1. half-Heusler PtScSb (F-43m): DFT-HSE06 calculated energy band gap 0.95 eV
2. Na3BiO4 (P2/c): DFT-HSE06 calculated energy band gap 2.71 eV; vs experiment: band gap 2.61 eV (monoclinic, powder)
3. Al2ZnGeN4 (Pmn2_1): DD-RSH-CAM with spin-orbit coupling calculated energy band gap 5.12 eV
4. zinc-blende CdTe: DFT-HSE06 calculated energy band gap 1.51 eV; vs experiment: band gap 1.5 eV (bulk)
5. GePN3 (P2_1): DFT-HSE06 calculated energy band gap 5.48 eV
6. GaBe2CuSe4 (I-4): DFT-HSE06 calculated energy band gap 2.53 eV
7. Pb2Ti3O8 (P21/m), no spin: r2SCANh calculated energy band gap 3.63 eV
8. AlHfAu2 (Fm-3m): DFT-r2SCAN calculated energy band gap 0.00 eV
9. LiB6C (Amm2): DD-r2SCANH calculated energy band gap 2.22 eV
10. NpBi6O12 (R-3): DFT-HSE06 calculated energy band gap 3.17 eV
11. NaPdPS4 (I4/mcm): DFT-HSE06 calculated energy band gap 2.18 eV
12. HgCu2O2 (P4_32_12): DFT-r2SCAN calculated energy band gap 0.36 eV
13. KSnAs (P63mc): r2SCAN+rVV10 calculated energy band gap 0.73 eV; vs experiment: optical gap 0.65 eV (from a Tauc plot for an indirect gap, at an unstated temperature, by diffuse reflectance)
14. Nb2S9 (P-1): r2SCAN+rVV10 calculated energy band gap 1.33 eV
15. YIrAl (P-62m): DFT-r2SCAN calculated energy band gap 0.00 eV
16. Na2GeTeO6 (P-31c): DFT-r2SCAN calculated energy band gap 3.78 eV
17. MgCdZn2Se4 (I-42m): DD-RSH-CAM with spin-orbit coupling calculated energy band gap 2.91 eV
18. Al2(CN2)3 (R-3c): HSEsol calculated energy band gap 4.17 eV
19. NaGeSbTe3 (P3m1): DD-r2SCANH with spin-orbit coupling calculated energy band gap 0.82 eV
20. Li7TaO6 (R3): DFT-HSE06 calculated energy band gap 6.12 eV
21. Re3Tl2S6 (C2/c): an optimally tuned hybrid with spin-orbit coupling calculated energy band gap 1.71 eV
22. 27R-SiC: DFT-HSE06 calculated energy band gap 2.92 eV; vs experiment: SiC (α, P63mc): band gap 3.1 eV (0 K)
23. ordered CuGaTe1.5S0.5 (C2): DFT-HSE06 calculated energy band gap 1.42 eV
24. ScTbS3 (Pnma): DFT-HSE06 (remark: 4f levels left out) calculated energy band gap 2.75 eV
25. InLiNa2P2 (Ibam): DFT-HSE06 calculated energy band gap 1.80 eV
26. HgAg2GeTeS3 (Cm): DFT-HSE06 calculated energy band gap 0.84 eV
27. WBi2O6 (C2/m): DFT-HSE06 calculated energy band gap 3.15 eV
28. NbTiBiO6 (P1): DFT-HSE06 calculated energy band gap 3.84 eV
29. TaLaBa2O6 (C2/m): r2SCAN0 calculated energy band gap 6.24 eV
30. BaLaGaO4 (P212121): DD-r2SCANH with spin-orbit coupling calculated energy band gap 6.70 eV
31. GeSiS3 (P2_1/c): DFT-HSE06 calculated energy band gap 3.09 eV
32. Ga2CoSm (Cmmm): DFT-r2SCAN (remark: 4f levels left out) calculated energy band gap 0.00 eV